PET-OMAD-S+D3(BJ) (machine-learned potential) predicts that Na2BrCl (space group P4/nmm) (4 + 4 superlattice) has a direction-averaged lattice contribution to the thermal conductivity at 300 K of 3.013 W/m-K, a lattice contribution to the thermal conductivity normal to the c axis at 300 K of 3.653 W/m-K, a lattice thermal conductivity κ$_L$ along c at 300 K of 1.733 W/m-K and a direction-averaged lattice contribution to the thermal conductivity at 300 K with every element isotopically pure of 3.034 W/m-K.

r2SCAN+D3(BJ) gives β-As$_2$Te$_3$ (space group R-3m, No. 166) ([0001] axis strained uniaxially by -3%) an average transverse strain of 0.625 %.

DFT (PBEsol) gives orthorhombic Nb$_2$VAlN$_2$ (space group Imm2, No. 44) a room-temperature resistivity of 81.6 uOhm cm.

SCAN gives rhombohedral CsNaH$_2$ (space group R3m, No. 160) an atomic volume of 21.8 Å³/atom.

HSE06 hybrid DFT gives orthorhombic AlB$_3$P$_2$As$_2$ (space group Cmm2, No. 35) a lowest zone-center optical phonon frequency (negative if imaginary) of 158.0 1/cm.

DFT (PBEsol) gives rock-salt ScAs (space group Fm-3m) a bulk modulus K of 93 GPa.

PET-MAD-S 1.6 (machine-learned potential) predicts that cubic LiCu$_3$TiTe$_4$ (space group P-43m, No. 215) (under biaxial strain of +4.5% in the (111) plane) has a lowest zone-center optical phonon frequency (negative if imaginary) of 56.16 1/cm.

optB86b-vdW gives β-Sn a N(E) within ~0.2 eV of E$_F$ of 0.481 states/eV per atom, a mean carrier speed at the Fermi energy of 12.53 10⁵ m/s, a direction-averaged Drude plasma frequency of 8.949 eV, an unscreened plasma energy in the basal plane of 9.263 eV, an ω$_p$ ∥ c of 8.284 eV and an orientationally averaged ρλ figure of merit of 8.447 10⁻¹⁶ Ω m².

r2SCAN meta-GGA predicts that tetragonal K$_2$AgSbO$_4$ (space group I-4, No. 82) (under biaxial strain of -1% in the (001) plane) has a lowest zone-center optical phonon frequency (negative if imaginary) of -32.74 1/cm.

r2SCAN meta-GGA predicts that orthorhombic Co$_2$N (space group Pnnm, No. 58) (under biaxial strain of +2.4% in the (001) plane) has a lowest zone-center optical phonon frequency (negative if imaginary) of 104.6 1/cm.

r2SCAN meta-GGA predicts that cubic MgS (space group F-43m, No. 216) has a direction-averaged lattice contribution to the thermal conductivity at 300 K of 44.27 W/m-K and a direction-averaged lattice contribution to the thermal conductivity at 300 K with every element isotopically pure of 47.00 W/m-K.

DFT (PBEsol) predicts that tetragonal PtPd$_2$In (space group P4/mmm, No. 123) has a lowest zone-center optical phonon frequency (negative if imaginary) of 111.1 1/cm.

DFT (PBEsol) predicts that InAl4AsSb4 (space group R3m) has an atomic volume of 28.9 Å³/atom.

HISS gives orthorhombic Ir$_2$NiCuAl$_4$ (space group Cmmm, No. 65) an atomic volume of 12.8 Å³/atom.

DFT (PBEsol) gives In3Ga2Al2N7 (space group I-4m2) a lowest zone-center optical phonon frequency (negative if imaginary) of 71.33 1/cm.

r2SCAN meta-GGA gives AcAg2BS4 (space group I222) (-2.4% uniaxial strain along [100]) a lowest zone-center optical phonon frequency (negative if imaginary) of 23.42 1/cm.

r2SCAN meta-GGA predicts that tetragonal Ta$_2$Ir (space group I4/mmm, No. 139) has an atomic volume of 16.8 Å³/atom.

r2SCAN+SOC predicts that tetragonal ZrSc$_7$Sn$_4$ (space group I-42m, No. 121) has an atomic volume of 23.8 Å³/atom.

PBEsol+D3(BJ) predicts that orthorhombic Cs$_4$Au$_2$SbAs (space group Amm2, No. 38) has an atomic volume of 34.7 Å³/atom.

DFT (PBEsol) gives tetragonal GaAl$_6$As$_7$ (space group I-4m2, No. 119) (remark: without LO-TO splitting) a highest-frequency Γ mode without LO–TO splitting of 387 1/cm.

r2SCAN meta-GGA gives hexagonal BaAuSn (space group P6$_3$/mmc, No. 194) (under biaxial strain of -0.75% in the (11-20) plane) a lattice strain perpendicular to the (11-20) planes of 0.751 %.

DFT-LDA gives PtAg3 (space group Pm-3m) an atomic volume of 15.6 Å³/atom.

DFT (PBEsol) predicts that Ba4S3Se (space group Pm-3m) (remark: without LO-TO splitting) has a highest-frequency Γ mode without LO–TO splitting of 160 1/cm.

HSE06 hybrid DFT gives Cu3Sn (space group P63/mmc) an atomic volume of 14.4 Å³/atom. Experiment gives Cu3Sn (Cmcm) a volume of 14.27 Å³/atom (293 K, diffraction).